- magnesium zinc sulfide (MgZn3S4) [P-43m, no. 215]: OFR2 calculated smallest valence-to-conduction band gap at the same k-point 2.528 eV; vs lab value: Zn0.75Mg0.25S (alloy, P63mc): band gap = 3.95 eV (film, 300 K, optical transmission)
- sodium thallium sulfide (NaTlS) [P4/nmm, no. 129]: HSE06 (remark: doubtful) harmonic mean of the directional hole effective masses 1.411 m_0